crystal, symmetry, case, observed, method, remark, result
ZnPt, P6₃/mmc, -, -, DFT-PBE, doubtful: it includes the strain energy of another functional's geometry, ΔHf -0.27 eV per atom
HgMgS₂, R3m, -, -, GW (G0W0@PBEsol), -, calculated min. direct gap 1.559 eV
Nb₂LiCsO₆, P4/mmm, -, -, MACE-MPA-0 (machine-learned potential), -, lowest Γ-point phonon frequency excluding acoustic modes (imaginary reported as negative) -268.6 1/cm
HfZrN₂, P4/mmm, -, -, DFT-PBEsol, -, volume per atom 11.6 A^3/atom
AlSc₂N₃, I4/mmm, -, -, SevenNet-l3i5 (machine-learned potential), -, volume per atom 10.7 A^3/atom
CdZnSSe, P3m1, -1.5% biaxial strain in the (0001) plane, "Cd0.5Zn0.5S0.5Se0.5 (wurtzite, P63mc): band gap 2.45 eV (film, 300 K, optical transmission)", DFT-PBEsol, -, calculated min. direct gap 0.649 eV
Mn₂AsCl, P6̄m2, -, -, DFT-PBE, -, harmonic average of the effective mass of holes over crystal directions 0.835 m_e; largest local spin magnetic moment μ_spin 3.857 μ_B
Ba2SbI, P4/mmm, +1.6% biaxial strain in the (001) plane, -, DFT-PBE, -, volume per atom 46.5 A^3/atom
TaSbO₅, I4mm, -, -, SevenNet-l3i5 (machine-learned potential), without LO-TO splitting, highest Γ-point phonon frequency 982 1/cm
rutile (titanium dioxide), -, +1% biaxial strain in the (001) plane, -, DFT-PBEsol, doubtful: two programs disagree under PBEsol, lowest Γ-point phonon frequency excluding acoustic modes (imaginary reported as negative) -28.12 1/cm
GeSb₂Se₄, -, "atomically thin sheet, -2% biaxial strain in its plane", -, rev-vdW-DF2, -, calculated bandgap energy 0.29 eV
Ni₃Ru₅, Pmm2, -1.2% biaxial strain in the (001) plane, -, DFT-PBEsol, -, maximum first-shell bond length around nickel 2.663 Å; lattice strain perpendicular to the (001) planes 1.064 %